r2SCAN, from the optical spectrum predicts that half-Heusler MnPtSn (F-43m) has a plasma frequency of the conduction electrons of 6.36 eV.
DFT (r2SCAN) gives Sc2AsSe (R-3m) a formation enthalpy of -1.8 eV/atom.
DFT (r2SCAN) predicts that the (11-20) face of CdGa4P4S (R3m) has a surface energy σ of 0.8 J/m^2.
r2SCAN, at 300 K with vibrations predicts that AlSiP3 (Pnma) has an equilibrium volume at 300 K (r2SCAN + phonons) of 17.95 Å3/atom. When it is measured, the volume is 17.61 Å³/atom (diffraction).
DFT (r2SCAN) predicts that Ca2GeO4 (P21/c) has a κL along the highest-κ direction at 300 K (r2SCAN, BTE) of 2.51 W m⁻¹ K⁻¹.
DD-r2SCANH with spin-orbit coupling gives K2SbO2(PO4) (Pnma) a theoretical electronic band gap of 7.0 eV.
DFT (r2SCAN) gives Cd6FeO8 (I4/mmm) (remark: the magnetic order is undecided) a maximum atomic magnetic moment μ_max of 3.16 μB, a magnetic polarization J of 0.00 T and an energy gain of the FM state over the most stable alternative spin configuration of 0.0 meV per magnetic atom.
DFT (r2SCAN) predicts that Sr3SbBO3 (P63/mmc) has a G of 39 GPa and a modulus of elasticity of 95 GPa.
strained cells' stresses (r2SCAN) gives wurtzite ZnTe (P63mc) an AMSET input longitudinal modulus of 82 GPa.
DFT (r2SCAN) predicts that CaCdW2O8 (I-4) has an average volume per atom of 13 Å3/atom.
DD-RSH-CAM predicts that ringwoodite (Mg2SiO4) has a theoretical electronic band gap of 9.2 eV. Experiment gives Mg2SiO4 (forsterite, Pnma) an optical gap of 7.5 eV (single crystal, onset of absorption, possibly excitonic, band gap may be higher, optical transmission).
hybrid DFT (HSE06) predicts that Cu3ScS3 (R-3) has a theoretical smallest direct band-gap energy Eg,dir of 2.20 eV. As measured, Cu3ScS3 (trigonal, P-3) has a band gap of 1.86 eV (thermal gap from conductivity).